Calculated properties

formula & space group & system & functional & remark & volume per atom [A^3/atom] & expt. \\
\hline
Ag5 Au3 & Amm2, No. 38 & - & DFT-PBEsol & - & 16.7 & - \\
As1 Cd1 Ge1 P1 & P1, No. 1 & - & DFT-HSE06 & - & 23.8 & - \\
MgLu2S3 & P-3m1 & - & DFT-HSE06 & - & 19.0 & - \\
Nb5Pb & Cmmm & +1% biaxial strain in the (010) plane & DFT-HSE06 & - & 18.8 & - \\
simple cubic BaBiO$_{3}$ & - & at 6 GPa & TM & - & 16.0 & BaBiO3 (C2/m) at ambient pressure: volume 16.42 Å³/atom (diffraction) \\
Ni5 Rh4 Ru1 & P3m1, No. 156 & +0.75% biaxial strain in the (0001) plane & DFT-r2SCAN & - & 12.5 & - \\
S2 Sn1 & R$\bar{3}$m, No. 166 & +1% biaxial strain in the (10-10) plane & PET-MAD-S 1.6+D3(BJ) (machine-learned potential) & - & 23.3 & - \\
Al3 Hf3 Ni1 Pt2 & P$\bar{6}$2m, No. 189 & +1.6% uniaxial strain along [0001] & DFT-r2SCAN & - & 16.8 & - \\
Co5 Mn2 & R$\bar{3}$m, No. 166 & - & DFT-r2SCAN & - & 11.7 & - \\
O6 Pb1 Sn1 Ti2 & Amm2, No. 38 & -1% uniaxial strain along [100] & SevenNet-l3i5 (machine-learned potential) & - & 14.3 & - \\
MgZrZn & P4/nmm & - & PET-MAD-S 1.6 (machine-learned potential) & doubtful: it relaxed to a cell whose proportions differ from the given one's by over 8% & 19.7 & - \\
Fe1 Ir4 Ru1 & P2/m, No. 10 & - & DFT-PBEsol & - & 13.5 & - \\
Al3 Ir2 Ru1 Sc3 & P$\bar{6}$2m, No. 189 & -3.6% uniaxial strain along [0001] & DFT-PBEsol & - & 16.1 & - \\
Cs2 F4 O2 Te1 & I4/mmm, No. 139 & at 2 GPa & DFT-PBEsol & doubtful: two programs disagree under PBEsol & 19.0 & - \\
Mg3S2Se & P-4m2 & - & DFT-PBEsol & - & 23.7 & - \\
Co1 Ge2 Zr2 & C2/m, No. 12 & at 10 GPa & MACE-MPA-0 (machine-learned potential) & - & 16.0 & - \\
ordered Al$_{0.5}$Ga$_{0.5}$ & Pm$\bar{3}$m, No. 221 & - & MACE-MPA-0 (machine-learned potential) & - & 17.7 & - \\
Fe1 Mn1 W1 Zn1 & F$\bar{4}$3m, No. 216 & - & DFT-r2SCAN & doubtful & 13.6 & - \\
C8H6F3NO & P-1 & at 3 GPa & PET-OMat-S+D3(BJ) (machine-learned potential) & - & 8.5 & C8H6F3NO (P-1) at ambient pressure: volume 10.30 Å³/atom (150 K, diffraction) \\
BaAuGa2 & Cmcm & - & DFT-PBEsol & - & 23.9 & - \\
Mn1 Pt15 & Pm$\bar{3}$m, No. 221 & - & DFT-r2SCAN & - & 15.5 & - \\
C3F6 & P-1 & at 2 GPa & HSE06+D3(BJ) & - & 11.5 & - \\
Ba2 Hf1 Li2 S5 & C2/m, No. 12 & - & r²SCAN+rVV10 & - & 22.9 & - \\
Ti1 W2 & Fd$\bar{3}$m, No. 227 & - & MACE-MPA-0 (machine-learned potential) & - & 17.5 & - \\
L12 NbCo$_{3}$ & - & +0.8% uniaxial strain along [001] & PET-MAD-S 1.6 (machine-learned potential) & - & 11.8 & - \\
L12 VPd$_{3}$ & - & +1.5% uniaxial strain along [001] & MEAM (force field) & - & 14.5 & unstrained VPd3 (I4/mmm): volume 14.34 Å³/atom (diffraction) \\
C28H14Cl2N4 & P-1 & +2.25% biaxial strain in the (001) plane & rVV10 & - & 10.9 & unstrained C28H14Cl2N4 (P-1): volume 11.19 Å³/atom (274 K, diffraction) \\
Ba1 Pd1 S3 & P6$_{3}$/mmc, No. 194 & - & MACE-MPA-0 (machine-learned potential) & - & 23.0 & - \\
Ti3Ir2NiIn2Si & Amm2 & - & SevenNet-0 (machine-learned potential) & - & 16.0 & - \\
Eu1 Ge2 Pd1 Ru1 & I$\bar{4}$m2, No. 119 & - & DFT-r2SCAN & - & 18.6 & - \\
Na3SiH7 & P4/mbm & - & DFT-PBEsol & - & 10.2 & - \\
Al1 In2 N6 Sc3 & Pm, No. 6 & - & DFT-PBEsol & - & 11.2 & - \\